Computed values

Q: What does SevenNet-l3i5 (machine-learned potential) give for B2 RuSc [Pm-3m] (remark: without LO-TO splitting)?
A: The highest phonon wavenumber at q = 0 (without LO–TO splitting) is 174 cm^-1.

Q: What does DFT (PBEsol) give for an ultrathin sheet of GaTe (strained +2% along both in-plane axes)?
A: The average nearest-neighbor distance is 2.564 Å, the geometric thickness (center to center of the outermost atoms) is 4.915 Å, the shortest Te–neighbor distance in the first coordination shell is 2.687 Å and the longest Te–X distance (X = first-shell neighbor) is 2.687 Å.

Q: What does DFT (PBE) give for Sn2AuPd [P-3m1] (ε_[0001] = +1.5%, uniaxial)?
A: The mean atomic volume is 22.2 Å³ per atom.

Task: estimate the PET-OMAD-S (machine-learned potential) result for HfTi3CN [Amm2] (-2% uniaxial strain along [100]).
Answer: mean atomic volume 13.0 Å³ per atom

Task: estimate the DFT (PBE) result for cubic TiBaO3 (under biaxial strain of +2.4% in the (001) plane).
Answer: computed direct band gap 1.787 eV
When unstrained TiBaO3 (Pm-3m) is measured, the band gap is 3.41 eV (thermal gap from high-temperature equilibrium conductivity (above 600 C), conductivity minimum vs PO2).

Task: estimate the DFT (PBEsol) result for ordered In0.25Ga0.75As0.75Sb0.25 [Amm2] (remark: doubtful).
Answer: Voigt–Reuss–Hill shear modulus 33.20 GPa, VRH Young's modulus 83.82 GPa, VRH Poisson's ratio 0.262, HV (empirical estimate) 5.013 GPa, longitudinal acoustic velocity (polycrystalline average) 4.356 km/s and shear sound speed (polycrystalline) 2.472 km/s

Q: What does DFT (PBE) give for VHf2 [P-3m1] (at the lattice parameters of Hf2Ta)?
A: The density of electronic states g(E) within roughly 0.2 eV on either side of the Fermi level is 1.503 states/eV per atom.

Task: estimate the rev-vdW-DF2 result for Ge4OS3 [Pm].
Answer: shortest Ge–neighbor distance in the first coordination shell 1.962 Å and longest Ge–X distance (X = first-shell neighbor) 2.535 Å

Q: What does r²SCAN+rVV10 give for VHf3S8 [P2/m]?
A: The total magnetic moment per atom is 0.08 Bohr magnetons per atom.

Task: estimate the DFT (PBEsol) result for a sheet of WMoSe4 (remark: doubtful).
Answer: me* 0.50 m0

Q: What does DFT (PBEsol) give for NiFe [R-3m] (remark: doubtful: it includes the strain energy of another functional's geometry)?
A: The energy relative to the P4mm phase is 45.81 meV/atom.

Task: estimate the DFT (PBE) result for NbAlBa2O6 [P4/mmm] (at the lattice parameters of Pb2AlNbO6).
Answer: K0 194 GPa

Q: What does DFT (PBE) give for ordered Hf0.4Zr0.6Se2 [C2/m] (under uniaxial strain of +1.5% in the [010] direction, other dimensions fixed) (remark: doubtful)?
A: The density of electronic states g(E) within roughly 0.4 eV on either side of the Fermi level is 0.332 states/eV per atom.

Q: What does DFT-LDA give for MoSeTe [P-6m2] (under biaxial strain of +0.75% in the (0001) plane)?
A: The mean atomic volume is 22.4 Å³ per atom.

Task: estimate the hybrid DFT (HSE06) result for PbSiS3 [R3c] (ε_[0001] = -2%, uniaxial).
Answer: computed Eg 2.04 eV

Task: estimate the PBE+U result for MnZnCa3O6 [R-3c].
Answer: mean atomic volume 11.9 Å³ per atom

Q: What does DFT (PBEsol) give for Cu3MgO4 [P3m1] (remark: without LO-TO splitting)?
A: The highest phonon wavenumber at q = 0 (without LO–TO splitting) is 581 cm^-1.

Q: What does PBE0@PBE give for an ultrathin sheet of InNaI4?
A: The computed Eg is 3.12 eV.

Q: What does PBEsol+D3 give for AlGa2N3 [P3m1] (pressurized to 12 GPa)?
A: The computed direct band gap is 2.797 eV.
Experiment gives AlGa2N3 (alloy, P63mc) a band gap of 4.09 eV (film, photoluminescence peak).

Task: estimate the rev-vdW-DF2 result for ordered MoSe0.25Te1.75 [P3m1] (ε_[1-100] = +0.5%, uniaxial).
Answer: me* 0.82 m0

Task: estimate the GFN1-xTB (tight binding) result for WNbS4 [P-6m2] (under biaxial strain of +3% in the (0001) plane).
Answer: density of electronic states g(E) within roughly 0.2 eV on either side of the Fermi level 0.797 states/eV per atom, total energy per atom referenced to zero strain 17.47 meV/atom and ⟨σ∥⟩ (tension positive) 5.129 GPa

Task: estimate the B3LYP result for ordered Cd0.5Zn0.5O [R3m] (ε_[0001] = +3%, uniaxial).
Answer: computed Eg 1.62 eV

Task: estimate the DFT (PBE) result for ordered Ge0.5Si0.5O2 [Cmmm].
Answer: computed Eg 2.96 eV

Task: estimate the PBE+U result for Hf2LaKO6 [Amm2].
Answer: me* 0.63 m0